Calculated properties

compound; space group; system; method; cell volume per atom [Å3/atom]; expt.
SiPoO₄; I4₁/amd; -; DFT (r2SCAN); 12.4; -
ErScIr₂; Fm3̄m; -; DFT (r2SCAN); 17.9; -
sodium orthophosphate (Na₃PO₄); I4̄3m; -; DFT (r2SCAN); 11.8; -
ThZnPN; P4/nmm; -; r²SCAN+rVV10; 17.8; -
Ca₅Sb₃F; P6₃/mcm; -; DFT (r2SCAN); 27.9; -
titanium diphosphide (TiP₂); I4/mcm; -; DFT (r2SCAN); 15.1; -
PdInCl₇; C222; -; r²SCAN+rVV10; 28.4; -
W₂CO₂; P6₃/mmc; -; DFT (r2SCAN); 11.4; -
ThIrSi₃; I4mm; -; DFT (r2SCAN); 17.7; -
RaAc₂Pd₂Pt; Cmcm; -; r²SCAN+rVV10; 29.0; -
spinel cadmium orthosilicate; -; -; DFT (r2SCAN); 11.7; -
Y₂BrF₅; P2₁/c; -; DFT (r2SCAN); 15.2; -
sodium barium orthovanadate (NaBaVO₄); P3m1; -; DFT (r2SCAN); 15.3; -
Sr₂SiS₄; P2₁/m; -; DFT (r2SCAN); 24.6; -
Pd7Sb; Fm-3m; -; DFT (r2SCAN); 15.5; -
K₂HgO₂; I4/mmm; -; r²SCAN+rVV10; 20.6; volume = 21.47 Å³/atom (diffraction)
ThZr₃Sb; I4/mmm; no spin; r²SCAN+rVV10; 25.6; -
thorium ditelluride (ThTe₂); P6₃/m; -; r²SCAN+rVV10; 33.7; -
TlLaI; R3̄m; -; DFT (r2SCAN); 38.7; -
LaRu2P; Cmcm; -; DFT (r2SCAN); 18.2; -
LaIr3Zn2; P6/mmm; -; DFT (PBE); 17.8; -
HfSnBr₆; R3̄; -; r²SCAN+rVV10; 31.3; -
Hf₃Mn₃BAs₂; P6̄2m; -; DFT (r2SCAN); 15.1; -
KCaPO₄; P3m1; -; r²SCAN+rVV10; 13.7; -